MACE-MPA-0 (a learned potential that was trained on PBE), at its own relaxed structure and not DFT's gives ErPt3 (space group Pm-3m) an energy of formation of -1.07 eV/atom. When it is measured, the formation enthalpy is -370 kJ/mol (give or take 0.019, by direct synthesis calorimetry). SCAN predicts that P2Se5 (space group P21/c) has an energy of formation of -0.03 eV/atom. revPBE gives YIG (YIG) an energy of formation of -2.05 eV/atom. When Y3Fe5O12 (Ia-3d) is measured, the formation enthalpy is -4980 kJ/mol (cubic garnet, powder, 298 K, oxide melt drop solution calorimetry). BLYP gives β-Ti3Au (space group Pm-3n) an energy of formation of -0.36 eV/atom. HSE06 gives rock-salt tin telluride an energy of formation of -0.27 eV/atom. Experiment gives SnTe (Fm-3m) a formation enthalpy of -14.5 kcal/mol (298 K). HSE06+D3 gives GaF3 (space group R-3c) an energy of formation of -2.79 eV/atom. When it is measured, the formation enthalpy is -1163 kJ/mol, or -3.0134 eV/atom (298 K). LDA predicts that alpha-lithium metaborate has an energy of formation of -2.65 eV/atom. Measurements on LiBO2 (P21/c) find a formation enthalpy of -1032.2 kJ/mol (298.15 K). vdW-DF2 predicts that mixed-valence perovskite AuCsI3 has an energy of formation of -0.79 eV/atom. PBE+D3 gives ZrS3 (space group P21/m) an energy of formation of -1.30 eV/atom. In the lab, it shows a formation enthalpy of -619.8 kJ/mol (powder, assessed value from Chemical Thermodynamics of Zirconium). GGA-PBEsol gives C15 NbCr2 (space group Fd-3m) an energy of formation of -0.04 eV/atom. In experiments on it, the formation enthalpy is -8.701 kJ/mol (drop solution calorimetry). r²SCAN gives Ba5(BO3)3F (space group Pnma) an energy of formation of -3.14 eV/atom. vdW-DF-cx gives rock-salt hafnium carbide an energy of formation of -1.05 eV/atom. As measured, it has a formation enthalpy of -230.3 kJ/mol (B1, 298 K). RPBE predicts that C14 GdRu2 has an energy of formation of -0.24 eV/atom. In the lab, GdRu2 (P63/mmc) shows a formation enthalpy of -65.1 kJ/mol (powder, direct synthesis calorimetry). PET-OMATPES (a learned potential that was trained on r²SCAN), at its own relaxed structure and not DFT's gives rubidium metaborate (RbBO2) (space group R-3c) an energy of formation of -2.46 eV/atom. In the lab, it shows a formation enthalpy of -232 kcal/mol, or -2.515 eV/atom (298 K). r²SCAN gives spinel zinc gallate an energy of formation of -2.00 eV/atom. LAK gives 2-manganese tetraphosphide an energy of formation of -0.16 eV/atom. GGA-PBEsol gives BaO5Tm2Zn (space group Pnma) an energy of formation of -3.03 eV/atom. optB88-vdW predicts that L12 Rh3Sc has an energy of formation of -0.66 eV/atom. In experiments on Rh3Sc (Pm-3m), the formation enthalpy is -206.8 kJ/mol (powder, direct synthesis calorimetry). r²SCAN+rVV10, corrected for spin-orbit coupling predicts that C14 HfMn2 has an energy of formation of -0.21 eV/atom. As measured, it has a formation enthalpy of -61 kJ/mol, or -0.21 eV per atom (give or take 0.021, by direct synthesis calorimetry). HSE06+D3 predicts that monoclinic thallium gallium diselenide (remark: D3 may have made this false; it relaxed far from the starting structure) has an energy of formation of -0.66 eV/atom. BEEF-vdW, with its ensemble's spread predicts that osmium tetroxide (OsO4) (space group C2/c) has an energy of formation of -1.05 eV/atom. In experiments on it, the formation enthalpy is -94.2 kcal/mol (yellow, 298 K). BEEF-vdW predicts that minium (red lead) has an energy of formation of -1.05 eV/atom. In the lab, it shows a formation enthalpy of -718.6 kJ/mol (298 K, Kubaschewski thermochemical tables). r²SCAN gives LBO (lithium triborate) (space group Pna21) an energy of formation of -2.58 eV/atom. Experimentally, it has a formation enthalpy of -2335.9 kJ/mol, or -2.69 eV/atom (orthorhombic, 298 K). rev-vdW-DF2 gives antifluorite Mg2Sn (space group Fm-3m) an energy of formation of -0.23 eV/atom. Experimentally, it has a formation enthalpy of -76.57 kJ/mol (antifluorite, 300 K). GGA-PBEsol predicts that Sc5Sn3 (space group P63/mcm) has an energy of formation of -0.74 eV/atom. GGA-PBEsol predicts that YbAs (space group Fm-3m) has an energy of formation of -1.18 eV/atom. In experiments on it, the formation enthalpy is -61.8 kcal/mol, or -1.34 eV/atom (NaCl structure). vdW-DF2 predicts that aluminum bromide (AlBr3) (space group P21/c) has an energy of formation of -1.19 eV/atom. As measured, it has a formation enthalpy of -527.2 kJ/mol (298.15 K, evaluated thermochemical table). r²SCANh gives Dy4GaS9Sb (space group Aea2) an energy of formation of -1.84 eV/atom. vdW-DF2 gives hP12-tungsten diboride an energy of formation of -0.17 eV/atom. optB88-vdW gives Heusler Pd2HfAl (space group Fm-3m) an energy of formation of -0.82 eV/atom. HSE06+D3 gives HfB2O5 (space group P21/c) an energy of formation of -2.98 eV/atom. RPBE predicts that BaNd2O5Zn (space group I4/mcm) has an energy of formation of -2.56 eV/atom.